DFT results

With DFT-HSE06, we obtain for a freestanding sheet of BiSbSeTe$_{2}$ (both in-plane lattice constants changed by +2%) a calculated direct band gap of 1.373 eV.
With HSE06@PBE, we obtain for InGaAl2O6 (R3) (at 4 GPa) a calculated direct band gap of 4.987 eV.
Calculations on InAlO$_{3}$ (P6$_{3}$/mmc, hexagonal) (+1% (0001) biaxial strain, out-of-plane dimension fixed) with HSE06@PBE yield a calculated direct band gap of 4.158 eV.
With PBE0@PBE, we obtain for Bi$_{2}$AsPO$_{8}$ (C2, monoclinic) a calculated direct band gap of 5.560 eV.
With GLLB-SC, we obtain for Ta$_{2}$VNbO$_{10}$ (Amm2, orthorhombic) (pressurized to 20 GPa) a calculated direct band gap of 3.378 eV.
With HSE06@PBE, we obtain for InGa$_{3}$O$_{6}$ (R3, rhombohedral) (+3% (0001) biaxial strain, out-of-plane dimension fixed) a calculated direct band gap of 3.540 eV. In experiments on In0.5Ga1.5O3 (alloy, monoclinic beta-Ga2O3 type (dominant), C2/m), the band gap is 4.55 eV (film).
With DFT-r2SCAN, we obtain for MgHgS$_{2}$ (R3m, rhombohedral) (+3% (0001) biaxial strain, out-of-plane dimension fixed) a calculated direct band gap of 0.969 eV.
With vdW-DF-cx, we obtain for B-Ta$_{2}$O$_{5}$ (C2/c, monoclinic) (pressurized to 2 GPa) a calculated direct band gap of 3.341 eV. Measurements on Ta2O5 (Amm2) at ambient pressure find a band gap of 4.0 eV (powder, diffuse reflectance).
With DFT-HSE06, we obtain for K$_{2}$TaNbS$_{6}$ (R3m, rhombohedral) (pressurized to 4 GPa) a calculated direct band gap of 0.863 eV.
With HSE06@PBE, we obtain for Zn$_{2}$SiO$_{4}$ phase II a calculated direct band gap of 4.523 eV. Measurements on Zn2SiO4 (willemite, R-3) find a band gap of 5.4 eV.
Calculations on Y$_{3}$InN$_{4}$ (R$\bar{3}$m, rhombohedral) (pressurized to 20 GPa) with DFT-r2SCAN yield a calculated direct band gap of 1.688 eV.
With DFT (LDA), we obtain for AuBiSSe (R3m) (at 3 GPa) a calculated direct band gap of 1.392 eV.
With HSE06@PBE, we obtain for GeSiO$_{4}$ (Ima2, orthorhombic) a calculated direct band gap of 5.837 eV.
With DFT (LDA), we obtain for SnGeSb$_{4}$Te$_{8}$ (R$\bar{3}$m, rhombohedral) (+1.6% [11$\bar{2}$0] uniaxial strain) (remark: doubtful: the gap is so narrow that the bands may be crossed or inverted) a calculated direct band gap of 0.134 eV.
With RPBE, we obtain for CdZn3S4 (P3m1) (+0.8% uniaxial strain along [0001]) a calculated direct band gap of 1.629 eV. In experiments on Cd0.25Zn0.75S (alloy, P63mc), the band gap is 3.2 eV (film, optical absorption).
Calculations on Sr2PbTiO6 (P4/mmm) with DFT-PBE yield a calculated direct band gap of 1.767 eV.